In2PAs (space group P-4m2); HSE; theoretical energy band gap 0.6 eV
Al4PSb2As (space group Pmm2), at 8 GPa; GGA-PBEsol; atomic volume 23 Å^3/atom
Mg2Zn3O5 (space group Imm2), +1% biaxial strain in the (001) plane; r²SCAN; atomic volume 12 Å^3/atom
Al2PSb (space group P-4m2); GW (G₀W₀@PBE); theoretical direct gap Eg,dir 1.238 eV
löllingite-type RuAs2, +3% biaxial strain in the (001) plane, other dimensions held; r²SCAN (remark: without LO-TO splitting); ω_max(Γ) 272 cm^-1
BaCaHf2O6 (space group P4/mmm); r²SCAN; crystallographic density Dx 7.510 g/cc; avg. NN distance rNN 2.213 Å; lattice parameter a 4.116 Å; unit-cell parameter c 8.228 Å; average Hf-site bond length (6 nearest neighbors) 2.058 Å
thortveitite-type Cd2As2O7; GGA-PBEsol; theoretical energy band gap 1.6 eV
defect chalcopyrite CdIn2Te4; r²SCAN; lowest zone-center optical phonon frequency (negative if imaginary) 46.74 cm^-1; one-third of the trace of the high-frequency dielectric tensor 8.202; long-wavelength index of refraction (isotropic average) 2.864
Hf7CN6 (space group R-3m), -2% biaxial strain in the (0001) plane; r²SCAN; out-of-plane strain normal to (0001) 1.628 %
HfWO5 (space group Pm); PBE0; theoretical energy band gap 3.6 eV
Li2LuCl5 (space group I4/m), -0.75% uniaxial strain along [110]; DFT-LDA; unit-cell parameter c 5.234 Å; crystallographic density Dx 3.584 g/cc; avg. NN distance rNN 2.347 Å; minimum distance from Cl to its nearest neighbors 2.272 Å; first-shell Cl bond distance (max.) 2.617 Å; average strain perpendicular to the loading direction 0.204 %
antifluorite Mg2Ge (space group Fm-3m); HSE06@PBE; theoretical energy band gap 0.5 eV; vs lab value: band gap 0.57 eV (optical indirect gap)
Er2Mn3B6 (space group Cmmm); GGA-PBE; lattice parameter a 7.415 Å; b-axis lattice constant 8.949 Å; unit-cell parameter c 3.542 Å
W3MoS7Se (space group P3m1), -1.5% uniaxial strain along [1-100], other dimensions held; PBE+D3(BJ); avg. NN distance rNN 2.405 Å; minimum distance from S to its nearest neighbors 2.383 Å; first-shell S bond distance (max.) 2.409 Å
Si2GeN4 (space group P1), +1% uniaxial strain along [010]; r²SCAN; ε(0) 8
BiF3 (space group Pnma), +2% biaxial strain in the (001) plane; PW91; theoretical direct gap Eg,dir 5.203 eV
W3GeSi5 (space group Imm2); GGA-PBEsol (remark: doubtful); DOS near EF (about ±0.2 eV) 0.110 states/eV per atom
TiSi (space group Cmmm), +1.5% biaxial strain in the (010) plane; GGA-PBEsol; lattice parameter a 3.689 Å; b-axis lattice constant 4.020 Å; unit-cell parameter c 3.846 Å; crystallographic density Dx 4.423 g/cc; avg. NN distance rNN 2.665 Å; minimum distance from Ti to its nearest neighbors 2.665 Å; vs lab value: unstrained TiSi (orthorhombic, Pnma): density 4.34 g/cm³ (printed as specific gravity)
WSSe, ultrathin sheet, -1% biaxial strain in its plane; GGA-PBE; strain energy 3.131 meV/atom; average in-plane stress (tensile positive) -1.641 N/m
CoCu3Al3 (space group R3m), -1.2% biaxial strain in the (0001) plane; DFT-LDA; net magnetization 0.1 μ_B/atom
Cs2Li4Fe2O5 (space group P2_1/c); PBE+U; net magnetization 0.0 μ_B/atom
FePtNi6 (space group Pmm2); MACE-MPA-0 (machine-learned potential); atomic volume 12 Å^3/atom
YSc2N3 (space group I4/mmm), -0.75% biaxial strain in the (110) plane; GGA-PBEsol; atomic volume 12 Å^3/atom
B2NP (space group P-6m2), at 3 GPa; DFT-LDA; electron effective mass m* 0.07 m_0
Rb2PtCl4 (space group P4/mmm); GGA-PBE; lowest zone-center optical phonon frequency (negative if imaginary) 56.80 cm^-1
WTeO3Se3 (space group Cmm2); GGA-PBE; DOS near EF (about ±0.2 eV) 0.604 states/eV per atom
CdGaS2Cl (space group P2/m); DFT-LDA; theoretical direct gap Eg,dir 0.535 eV
Li2TaNbO6 (space group R-3), +1.5% biaxial strain in the (0001) plane; GGA-PBE; lowest zone-center optical phonon frequency (negative if imaginary) -128.2 cm^-1
InAlAsSb (space group Pmm2), +2.4% uniaxial strain along [001]; GGA-PBEsol; first-shell In bond distance (max.) 2.784 Å; average strain perpendicular to the loading direction -0.795 %
HfZr2TiO8 (space group C222), -3% biaxial strain in the (001) plane; PET-OMat-S (machine-learned potential); strain energy 14.36 meV/atom; mean in-plane stress σ∥ (positive = tensile) -5.605 GPa
HfZrNb2O8 (space group P2/m), +3% uniaxial strain along [010]; GGA-PBE; strain energy 4.927 meV/atom; σ (uniaxial, tension positive) 5.598 GPa
MAX-phase Ti2GaC, +1.8% shear strain between [0001] and [11-20]; PET-OMAD-S (machine-learned potential); strain energy 1.405 meV/atom; shear component of the stress tensor 1.872 GPa